Calculated properties

Q: What does PBEsol give for Hf6NO (R-3)?
A: The volume per atom is 16.9 A^3/atom.

Task: estimate the PBEsol result for Ni4Rh3PdAs2P2 (Pmm2).
Answer: volume per atom 12.5 A^3/atom

Task: estimate the r2SCAN result for Ni3Ag6InSb (Cm) (-0.5% uniaxial strain along [010]).
Answer: volume per atom 16.2 A^3/atom

Q: What does PET-MAD-S 1.6 (machine-learned potential) give for indium antimonide (C2/m) (remark: doubtful: it relaxed to a cell whose proportions differ from the given one's by over 8%)?
A: The volume per atom is 27.2 A^3/atom.
In experiments on InSb (F-43m), the volume is 33.85 Å³/atom (diffraction).